Calculated properties

| formula | space group | system | functional | result | observed |
|---|---|---|---|---|---|
| ScMgIn | P63/mmc | - | DFT-r2SCAN | shear elastic modulus 39 GPa; Young's modulus of elasticity 97 GPa | - |
| spinel manganese thiochromite | Fd-3m | - | DFT-r2SCAN | ΔHf -1.1 eV per atom | - |
| Pd2PtCu(021) slab | Cmmm | - | DFT-r2SCAN | surface energy 1.6 J/m² | - |
| Co13Ir2 | P-1 | - | DFT-r2SCAN | ΔHf 0.0 eV per atom | - |
| RbIn5S8 | C2/m | - | DFT-HSE06 | computed energy gap 2.4 eV | - |
| Zr3SiO8 | I-42m | - | DFT-r2SCAN | mean atomic volume 11 Å^3/atom | - |
| Ba(BrO3)2·H2O | C2/c | - | DFT-r2SCAN | bulk modulus 35 GPa | - |
| Al4V2O9 | P-3c1 | - | DFT-HSE06 | maximum on-site magnetic moment 1.53 Bohr magnetons; magnetisation μ0M 0.00 T; energy of the lowest non-ferromagnetic order relative to the ferromagnetic state -2 meV per magnetic atom | - |
| NiAs-type titanium monoantimonide | P63/mmc | double counting: fixed, bands: r2scan, kelvin: 600 | r2SCAN+DMFT at 600 K with a fixed double counting | minimum of the magnetic-ion character at the VBM and at the CBM (DMFT, 0 if gapless or if the gap is set by a wide band) 0.00 % | - |
| RbNi2In9(0001) slab | P6/mmm | NSP calculation | DFT-r2SCAN | surface energy 0.5 J/m² | - |
| ScFe2Si2(103) slab | I4/mmm | - | DFT-r2SCAN | surface energy 1.7 J/m² | - |
| MgB3O3(OH)5·5H2O(100) slab | P-1 | - | r2SCAN+rVV10 | surface energy 0.4 J/m² | - |
| CuNi2O4 | Fd-3m | - | DFT-r2SCAN | mean atomic volume 10 Å^3/atom | - |
| HfZr2N4 | Cmcm | - | DFT-HSE06 | computed energy gap 0.7 eV | - |
| ThCo2H6 | P6/mmm | - | DFT-r2SCAN | magnetization M 0.0 Bohr magnetons per atom | - |
| Ba2P7I | P21/m | - | DFT-r2SCAN | crystal density 3.77 g/cm3; decomposition energy (negative if stable) -27 meV/atom; atomization energy per atom 3.78 eV per atom | - |
| Sc5Ru4Pb | P4/mmm | - | DFT-r2SCAN | ΔHf -0.6 eV per atom | - |
| Ag3NiF6 | P21/c | - | r2SCANh | ΔHf -1.6 eV per atom | - |
| BiInTe2(10-14) slab | R-3m | - | r2SCAN+rVV10 | vacuum work function 4.0 eV | - |
| V2AlN | P63/mmc | - | DFT-r2SCAN | bulk modulus 171 GPa | - |
| BaLu2Te4 | Pnma | - | DFT-r2SCAN | mean atomic volume 35 Å^3/atom | volume = 33.78 Å³/atom (293 K, diffraction) |
| hexagonal cesium magnesium trichloride | - | - | r2SCAN+U | bulk modulus 17 GPa | - |
| LaPtCuGe2 | P4/nmm | - | DFT-r2SCAN | shear elastic modulus 50 GPa; Young's modulus of elasticity 130 GPa | - |
| Zr2Co2Zn(001) slab | P4/mbm | - | DFT-r2SCAN | surface energy 1.8 J/m² | - |
| CdBeS2 | I-42d | - | r2SCAN+rVV10 | shear elastic modulus 35 GPa; Young's modulus of elasticity 91 GPa | - |
| Rb2K2OI2 | I4/mmm | - | r2SCAN+rVV10 | shear elastic modulus 7 GPa; Young's modulus of elasticity 19 GPa | - |
| Li2AgF4(001) slab | C2/c | - | DFT-r2SCAN | surface energy 0.3 J/m² | - |
| Hf3ZrO8 | P1 | - | G0W0 with the Bethe-Salpeter equation (from r2SCAN) | energy of the lowest-lying direct excitonic state at the G₀W₀+BSE level 5.76 eV; computed exciton binding energy included in the optical gap 0.76 eV | - |
| SiH | P-3m1 | - | r2SCAN+rVV10 | ΔHf 0.0 eV per atom | - |
| LiMn2P5O16 | Pc | - | r2SCAN+U | shear elastic modulus 23 GPa; Young's modulus of elasticity 60 GPa | - |
| Cd2MnTe3 | P3m1 | - | r2SCAN+rVV10 | maximum on-site magnetic moment 4.39 Bohr magnetons; magnetisation μ0M 0.00 T; energy of the lowest non-ferromagnetic order relative to the ferromagnetic state -44 meV per magnetic atom | - |
| Al3CrO6 | R3 | start: HSE06 | DFT (HSE06) | energy gap Eg of the HSE06 starting point for one-shot GW 5.48 eV | - |